Task: estimate the r2SCAN+rVV10 result for molybdenum(VI) oxide-II (+4.5% biaxial strain in the (001) plane, other dimensions held) (remark: without LO-TO splitting).
Answer: top optical phonon 1038 cm-1
Experimentally, unstrained MoO3 (alpha, orthorhombic layered, Pnma) has a highest zone-centre phonon of 992 cm⁻¹ (300 K, micro-Raman).

Q: What does HSE06 give for Ca2YMg3 (P4/mmm) (remark: doubtful: it includes the strain energy of another functional's geometry)?
A: The energy of formation is -0.09 eV/atom.

Q: What does PBEsol give for Ba6Sr2MgCa3 (Imm2)?
A: The mean distance from Mg to its 8 nearest neighbours is 3.771 Å.

Task: estimate the PBEsol result for CdPb6Te7 (I4/mmm).
Answer: hole mass (harmonic mean over directions) 0.185 m_e

Task: estimate the AM05 result for Ni2Mo (P6/mmm).
Answer: energy of formation -0.08 eV/atom

Q: What does vdW-DF3-opt2 give for ordered Hg0.75Zn0.25S (R3m)?
A: The energy of formation is -0.34 eV/atom.

Q: What does r2SCAN+rVV10+SOC give for InNaRb2Br4 (P2/m)?
A: The mean electron mass is 0.61 m_e.

Q: What does PBEsol give for ordered Mg0.5Cd0.5O (R-3m) (+1.6% biaxial strain in the (0001) plane) (remark: without LO-TO splitting)?
A: The top optical phonon is 479 cm-1.

Q: What does r2SCAN give for IrRu5CrTi (Amm2) (remark: doubtful: the cells may be in different spin or electronic states, so their differences needn't come from the stated change)?
A: The energy of mixing from TiCrIr6 and TiCrRu6 in the P4/mmm structure is -10.39 meV/atom.

Q: What does r2SCAN+D3(BJ) give for Al2Ga2Te5Se (Cm)?
A: The volume is 28.1 Å³/atom.

Q: What does LDA give for TiSrBaSeS3 (P21)?
A: The mean electron mass is 1.88 m_e.

Task: estimate the HSE06 result for SnCoCuAu (P3m1).
Answer: calculated band gap 0.00 eV